Computed values

Calculations on the (112̄6) rhombohedral Ti-Mo-Co-Al compound Ti₂Mo₄CoAl surface (R3̄m, No. 166) with DFT-r2SCAN yield a surface energy of 2.7 J/m2.
Calculations on monoclinic Nb-Rh-Pd compound Nb₉Rh₂₆Pd₉ (Cm, No. 8) with DFT-r2SCAN yield a volume of 15 Å³/atom.
With r²SCAN+rVV10, we obtain for Cs8(SH)4(SeH)3F (Pm) a shear modulus of 9 GPa and a Young's modulus of 23 GPa.
Calculations on a (1 1 0) slab of cubic cesium hydride (CsH) (Pm3̄m, No. 221) with r²SCAN+rVV10 (remark: about 0.4 eV less on a face of like energy) yield a semilocal electron affinity of 0.01 eV and a semilocal ionisation energy of 3.13 eV.
Calculations on orthorhombic potassium zinc telluride (K₂Zn₁₃Te₁₄) (Cmm2, No. 35) with r²SCAN+rVV10 yield a theoretical band gap of 0.0 eV.
Calculations on the (0 0 1) monoclinic Hg₂(HF)(OH)₂F₂ surface (P2₁, No. 4) with r²SCAN+rVV10 yield a semilocal electron affinity of 5.19 eV and a semilocal ionisation energy of 7.02 eV.
Calculations on 1T-CrTe₂ with r²SCAN+rVV10 (remark: the magnetic order is undecided) yield a magnetic moment of 0.9 μB/atom. In experiments on it, the saturation moment per atom is 0.5667 μB.
Calculations on a (1 0 0) slab of cubic nickel zinc boride (Ni₂₀Zn₃B₆) (Fm3̄m, No. 225) (spin-unpolarized) with DFT-r2SCAN yield a work function of 4.7 eV.
Calculations on KNaF2 (P63/mmc) with r²SCAN+rVV10 yield a magnetic moment of 0.0 μB/atom.
Calculations on orthorhombic aluminum titanium oxide (Al₂TiO₅) (Pnma, No. 62) with DFT-r2SCAN yield a density of 3.38 g/cm³, an energy above competing phases of 63 meV/atom and a cohesive energy of 6.51 eV/atom. In experiments on Al2TiO5 (tialite, Cmcm), the density is 3.77 g/cm³.
With DFT-HSE06, we obtain for orthorhombic cesium titanium tantalum oxide (CsTiTaO₅) (Pnma, No. 62) a theoretical least direct gap of 4.87 eV.
With DFT-r2SCAN, we obtain for rhombohedral lithium indium oxide (LiInO₂) (R3̄m, No. 166) a shear modulus of 50 GPa and a Young's modulus of 130 GPa.